First-principles data

Calculations on Ag$_{2}$ZnGeTe$_{4}$ (space group Pc) with r2SCAN+rVV10 yield a bulk modulus B of 48 GPa.
With r2SCAN+rVV10, we obtain for O1-nickel dioxide (space group P$\bar{3}$m1) a bulk modulus B of 85 GPa.
Calculations on LaSmZr$_{2}$O$_{7}$ (space group Imma) with r²SCAN yield a bulk modulus B of 174 GPa.
Calculations on Sb4O5F2 (space group P21/c) with r2SCAN+D4 yield a bulk modulus B of 23 GPa.
Calculations on RbBiSb (space group C2/m) with r²SCAN yield a bulk modulus B of 7 GPa.
With r²SCAN, we obtain for Hf2SiAsTe2 (space group P-4m2) a bulk modulus B of 37 GPa.
Calculations on Co$_{4}$Ni$_{8}$Ga (space group C2/m) with r²SCAN yield a bulk modulus B of 212 GPa.
Calculations on AlCrMoO6 (space group P42nm) with r2SCAN+U yield a bulk modulus B of 229 GPa.
With r2SCAN+U, we obtain for Cu$_{3}$CoRh$_{2}$O$_{6}$ (space group P$\bar{3}$m1) a bulk modulus B of 182 GPa.
With r²SCAN, we obtain for Al$_{2}$Si (space group Immm) a bulk modulus B of 92 GPa.
Calculations on trirutile-type magnesium tantalate with r²SCAN yield a bulk modulus B of 195 GPa. In experiments on it, the bulk modulus is 205.8 GPa (powder, high-pressure synchrotron X-ray diffraction).
Calculations on Sr2CuNb5O10 (space group Pma2) with r²SCAN yield a bulk modulus B of 166 GPa.
Calculations on CoPN2 (space group Fdd2) with r²SCAN yield a bulk modulus B of 223 GPa.
Calculations on In$_{3}$O$_{4}$ (space group Fd$\bar{3}$m) with r2SCAN+rVV10 yield a bulk modulus B of 147 GPa.
Calculations on CoAsO$_{4}$ (space group Cmmm) with r²SCAN yield a bulk modulus B of 260 GPa.
Calculations on Ni$_{2}$Mn$_{2}$Cr$_{2}$O$_{9}$ (space group P$\bar{3}$c1) with r2SCAN+U yield a bulk modulus B of 224 GPa.
With r2SCAN+U, we obtain for BaPrCuFeO$_{5}$ (space group P4mm) a bulk modulus B of 128 GPa.
Calculations on Zn$_{2}$PI (space group I$\bar{4}$2d) with r2SCAN+rVV10 yield a bulk modulus B of 47 GPa.
Calculations on silicon monotelluride (space group R3m) with r2SCAN+rVV10 yield a bulk modulus B of 42 GPa.
With r²SCAN, we obtain for Pd$_{5}$CdS (space group P4/mmm) a bulk modulus B of 154 GPa.
With GGA-PBEsol, we obtain for W$_{2}$OsC (space group R$\bar{3}$m) a bulk modulus B of 354 GPa.
Calculations on LaMn$_{2}$NTe$_{2}$ (space group Imm2) with r²SCAN yield a bulk modulus B of 51 GPa.
Calculations on CsSrAsSe$_{4}$ (space group Pnma) with r2SCAN+rVV10 yield a bulk modulus B of 19 GPa.
With r²SCAN, we obtain for vanadium dioxide (space group I4/m) a bulk modulus B of 147 GPa. In the lab, VO2 (monoclinic M1, P21/c) shows a bulk modulus of 213 GPa (300 K, high-pressure powder XRD).
Calculations on HfTa3Nb4 (space group Im-3m) with r²SCAN yield a bulk modulus B of 173 GPa.
With r²SCAN, we obtain for Sr$_{4}$YN$_{3}$ (space group R$\bar{3}$m) a bulk modulus B of 39 GPa.
Calculations on Cs$_{2}$InGaTe$_{4}$ (space group I$\bar{4}$2m) with r2SCAN+rVV10 yield a bulk modulus B of 20 GPa.
Calculations on LiPd$_{2}$Al$_{4}$ (space group R$\bar{3}$m) with GGA-PBEsol yield a bulk modulus B of 116 GPa.
Calculations on KSn2SbSe6 (space group P-31m) with r²SCAN yield a bulk modulus B of 20 GPa.
Calculations on Zn$_{3}$Al$_{5}$SiSb$_{3}$Te$_{4}$ (space group Pm) with r2SCAN+rVV10 yield a bulk modulus B of 55 GPa.
Calculations on Ba$_{3}$SnO (space group P6$_{3}$/mmc) with r²SCAN yield a bulk modulus B of 35 GPa.
Calculations on zircon-type lutetium orthovanadate with r2SCAN+U yield a bulk modulus B of 151 GPa. In experiments on it, the bulk modulus is 147 GPa (powder, high-pressure X-ray diffraction in methanol-ethanol).